DFT results

NaCl-type BaO; r2SCAN+D3(BJ); volume: 21.4 Å³ per atom
Pb1 Pt1 Th1 (space group P-62m, No. 189); DFT-PBEsol; volume: 23.9 Å³ per atom
spinel CdIn2O4; MACE-MPA-0 (machine-learned potential); volume: 14.5 Å³ per atom [experiment: volume = 13.75 Å³/atom (diffraction)]
spinel MgIn2O4 (space group Fd-3m, No. 227); DFT-r2SCAN; volume: 12.8 Å³ per atom
Hf2 S6 Ti1 (space group C2/m, No. 12); PET-OMat-S+D3(BJ) (machine-learned potential); volume: 20.5 Å³ per atom
ordered Sr0.5Ca0.5TiO3 (space group I-42m, No. 121); rigid-ion Morse (force field); volume: 11.7 Å³ per atom
S2 Se2 Sn1 Zr1 (space group Pm, No. 6); rev-vdW-DF2; volume: 24.6 Å³ per atom
M'-YTaO4 (space group P2/c); MACE-MPA-0+D3(BJ) (machine-learned potential); volume: 12.4 Å³ per atom [experiment: volume = 12.22 Å³/atom (diffraction)]
Ge2 Si4 W3 (space group C2/m, No. 12); DFT (LDA); volume: 13.7 Å³ per atom
Ge1 O4 Ti1 (space group P6_3mc, No. 186); rigid-ion Morse (force field); volume: 22.0 Å³ per atom
ordered Mg0.5Zn0.5In0.5Al1.5O4 (space group Cm, No. 8); MACE-MPA-0 (machine-learned potential); volume: 10.8 Å³ per atom
TaNb5O15 (space group P1); DFT-PBEsol; volume: 12.7 Å³ per atom
F2 Pb1 S2 Zr1 (space group P4mm, No. 99); PBE+D3(BJ); volume: 16.9 Å³ per atom
diamond-cubic Ge (space group Fd-3m, No. 227); DFT-PBE; volume: 24.0 Å³ per atom [experiment: volume = 22.63 Å³/atom (diffraction)]
Ge2 Sb2 Se2 Te3 (space group Cm, No. 8); DFT (LDA); volume: 28.0 Å³ per atom
L12 TiZn3 (space group Pm-3m, No. 221); DFT-PBEsol; volume: 14.3 Å³ per atom [experiment: volume = 15.20 Å³/atom (diffraction)]